HSE06 hybrid DFT predicts that tetragonal Sc₂NbSi₂ (P4/mbm) has a calculated VBM–CBM gap of 0.00 eV. PET-OMat-S (machine-learned potential) predicts that hexagonal Ta₄Cr₃ (P6/mmm) has a stiffness matrix element C44 of 86.16 GPa, a polycrystalline Poisson's ratio ν (Hill average) of 0.316, a speed of sound (longitudinal, polycrystalline) of 5.085 km/s, a transverse acoustic velocity vT in polycrystalline form of 2.640 km/s and a Debye temperature from elastic wave velocities of 352.6 K. HSE06 hybrid DFT gives the (001) orthorhombic BaZnSn₂ surface (Cmcm) (9.5 Å slab) a work function Φ of 3.54 eV. HSE06 hybrid DFT gives a substitutional rhodium impurity at the silicon site (Rh_Si) in CaF2-type CoSi₂ (substitution level 1/16) a substitution energy E_sub of 0.78 eV. r2SCAN meta-GGA gives the neutral tantalum vacancy (V_Ta) (site 2 of 5) in tetragonal ordered Ta₇W₀.₅Mo₀.₅ (P4/mmm) (32-site supercell) a DOS near EF (about ±0.4 eV) of 1.112 states/eV per atom. r2SCAN meta-GGA predicts that Al5As3Se3 (Pmm2) has an average volume per atom of 24.1 Å^3/atom. DFT (PBEsol) predicts that the (110) tetragonal Hf₂CrIn surface (P4/mmm) (9.2 Å slab) has a ⟨dNN⟩ of 2.744 Å and a film thickness (nucleus to nucleus) of 7.278 Å. DFT (PBEsol) gives the neutral indium vacancy (V_In) (site 5 of 6) in rhombohedral In₆GaAlP₈ (R3m) (relative to the pure elements, supercell of 48 atoms) an energy of formation of 3.99 eV. HSE06 hybrid DFT predicts that the (110) surface of Ru4PdSi5 (P4/mmm) (8.2 Å film) has a work function Φ of 4.99 eV. HSE06 hybrid DFT gives the (001) monoclinic Pt₂Cu₅ surface (C2/c) (6.8 Å slab) (remark: doubtful: it includes the strain energy of another functional's geometry) a specific surface energy of 1.79 J/m^2. BEEF-vdW gives monoclinic Mg₄Al₃GaTe₄Se₆ (Cm) an E_mix (ref. Mg₂Ga₂Te₂Se₃ and Mg₂Al₂Te₂Se₃, both P-3m1) of -0.586 meV atom⁻¹. r2SCAN meta-GGA predicts that the (11-20) hexagonal ZrCuAl surface (P-6m2) (4.2 Å slab) has a DOS near EF (about ±0.4 eV) of 1.059 states/eV per atom. r²SCAN+D3(BJ)-ATM gives the (100) tetragonal TiS surface (I4₁md) (11.2 Å slab) a specific surface energy of 2.23 J/m^2. HSE06 hybrid DFT predicts that the (100) monoclinic Fe₅Ga surface (C2/m) (3.4 Å slab) has a calculated VBM–CBM gap of 0.00 eV. HSE06 hybrid DFT gives orthorhombic TiCu₅Ag₃ (Imm2) (remark: doubtful: it includes the strain energy of another functional's geometry) an E_mix (ref. TiCu₈ and TiAg₈, both I4/mmm) of 73.14 meV atom⁻¹. HSE12s predicts that a neutral Si vacancy (site 4 of 5) in Nb5Mo5Si6 (P1) (32-atom cell) has a DOS near EF (about ±0.4 eV) of 0.463 states/eV per atom. BEEF-vdW gives monoclinic Fe₅Pt₂Ni₅ (C2/m) (remark: doubtful: it includes the strain energy of another functional's geometry) a heat of formation of -0.07 eV/atom. r2SCAN meta-GGA gives the (100) surface of KInTe2 (I4/mcm) (8.6 Å film) an E_vac − E_VBM of 5.70 eV. r²SCAN+SOC predicts that neutral interstitial nitrogen (Nᵢ) in monoclinic Hf₄TiCrC₄ (C2/m) (30-site supercell) has a DOS near EF (about ±0.4 eV) of 0.439 states/eV per atom. DFT (PBEsol) gives monoclinic Sr₄Zn₂Sb₃P (Cm) an E_mix (ref. Sr₂ZnSb₂ and Sr₂ZnP₂, both Ibam) of 19.75 meV atom⁻¹. HSE06 hybrid DFT predicts that a substitutional sulfur impurity at the nitrogen site (S_N) (site 2 of 2) in cubic Zn₃N₂ (Ia-3) (substitution level 1/16) has a calculated width of the largest electronic gap close to EF of 0.754 eV and a calculated gap between the highest occupied and lowest unoccupied levels of 0.000 eV. In the lab, Zn3N2 (cubic anti-bixbyite, Ia-3) shows an optical gap of 1.32 eV (film, optical transmittance and reflectance). HSE06 hybrid DFT gives the (010) monoclinic Hf₂NiP surface (P2₁/m) (3.6 Å slab) (remark: doubtful: it includes the strain energy of another functional's geometry) a specific surface energy of 2.36 J/m^2. rev-vdW-DF2 predicts that the neutral tin vacancy (V_Sn) in tetragonal Zr₆Sn₂O (P4/mnc) (36-site supercell) has a DOS near EF (about ±0.4 eV) of 0.816 states/eV per atom. r2SCAN meta-GGA gives the (010) surface of M-type GdTaO4 (C2/c) (16.5 Å film) a CBM depth below vacuum of 3.40 eV. r²SCAN+D3(BJ)-ATM predicts that Cd3HgTe4 (Amm2) has a calculated width of the largest electronic gap close to EF of 0.589 eV and a calculated gap between the highest occupied and lowest unoccupied levels of 0.589 eV. In the lab, Cd0.75Hg0.25Te (alloy, F-43m) shows an optical gap of 1.15 eV (film, electrodeposited as x = 0.72, annealed at 300 C with Hg loss, optical absorption). r²SCAN+rVV10 predicts that BiGaO3 (Pmc21) has an average volume per atom of 12.6 Å^3/atom. HISS gives cubic Cu₄Sn₃Pb₅ (P-43m) a calculated VBM–CBM gap of 0.00 eV. r2SCAN meta-GGA gives a slab model of the (110) surface of VPd₂Cu (roughly 8 Å in thickness, outermost Cu sites occupied by Au) a work function Φ of 4.87 eV. PBEsol+DMFT predicts that the (11-20) surface of PbMn2Cl6 (P-31m) (12.9 Å film) has a max. long-lived d moment (PM state) of 4.867 Bohr magnetons and a max. d-shell μ_inst of 4.880 Bohr magnetons. evGW0@r²SCAN gives monoclinic AlB₃N₂P₂ (Cm) a calculated minimum direct band gap of 3.204 eV and a median of the energy distribution of optical transitions of 7.442 eV. HSE06 hybrid DFT gives CoSe (R3m) a DOS near EF (about ±0.4 eV) of 0.405 states/eV per atom. DFT-LDA gives Zr substituting for V in Nb2VMo (F-43m) (1 in 8) a DOS near EF (about ±0.4 eV) of 1.239 states/eV per atom.